DFT results

zinc indium telluride (R3m, rhombohedral) was studied in SevenNet-l3i5+D3(BJ) (machine-learned potential), where its average volume per atom equals 32.4 Å^3/atom.

Within r2SCAN+D3(BJ), Zr3TiSe2Te6 (P2/m) (+2% biaxial strain in the (001) plane, other dimensions held) is found to have an average nearest-neighbour interatomic distance of 2.772 Å, a minimum first-shell distance around Se of 2.690 Å and a longest Se–neighbour distance in the first coordination sphere of 2.717 Å.

ScCu5 (F-43m) was studied in SevenNet-0 (machine-learned potential), where its enthalpy of formation equals -0.18 eV per atom.

Within PBEsol, Fe4Pd5 (I4/mmm, tetragonal) is found to have a density of states within about 0.2 eV of the Fermi energy of 1.026 states/eV per atom, a DOS spin polarization near EF of -62.21 % and a maximum local spin moment of 2.936 μB.

Within MACE-MPA-0 (machine-learned potential), IrNiGe4 (P4/mmm) is found to have a lowest optical phonon frequency at Γ (imaginary shown as negative) of 84.22 cm-1.

Within TM, Ba2LaBiO6 (R-3, rhombohedral) is found to have a computed VBM–CBM gap of 2.43 eV. When Ba2LaBiO6 (C2/m) is measured, the band gap is 1.6 eV (optical absorption).

LiBrF4 (I-4, tetragonal) was studied in AFQMC, where its cohesive energy Ec equals 2.652 eV per atom.

Within PET-OMat-S (machine-learned potential), InGaBi2 (I-42d, tetragonal) is found to have a K0 of 32 GPa.

Within r2SCAN+rVV10, ZrMn2O6 (P-31m) (at 2.5 GPa) (remark: not the ground state) is found to have a maximum local spin moment of 2.593 μB.

Within mTASK, GaAl2P2As (I-4m2) is found to have a hole effective mass mh* harmonically averaged over directions of 0.311 mₑ.

K2NiF4-type dibarium stannate (+4.5% strain along [100], no Poisson relaxation) was studied in PET-MAD-S 1.6 (machine-learned potential), where its E_strain equals 17.52 meV/atom and its uniaxial stress (tension positive) equals 7.030 GPa.

Co2Al2Ge (P-3m1, trigonal) was studied in HISS, where its lowest optical phonon frequency at Γ (imaginary shown as negative) equals 172.3 cm-1.

Within MACE-MPA-0 (machine-learned potential), Rb3InP2 (Ibam, orthorhombic) is found to have an enthalpy of formation of -0.35 eV per atom.

Within r2SCAN, InSiO3 (P-31m, trigonal) is found to have an average volume per atom of 13.5 Å^3/atom.

In4S3 (R-3m) was studied in PET-MAD-S 1.6 (machine-learned potential), where its second-order elastic constant C44 equals 21.49 GPa, its Voigt-Reuss-Hill Poisson ratio ν_VRH equals 0.298, its polycrystalline P-wave velocity equals 3.469 km/s, its vt (polycrystal) equals 1.860 km/s and its Debye characteristic temperature from elastic data equals 214.4 K.

Within PBE0-1/3, Lu2O2HF (R3m, rhombohedral) is found to have a computed VBM–CBM gap of 7.16 eV.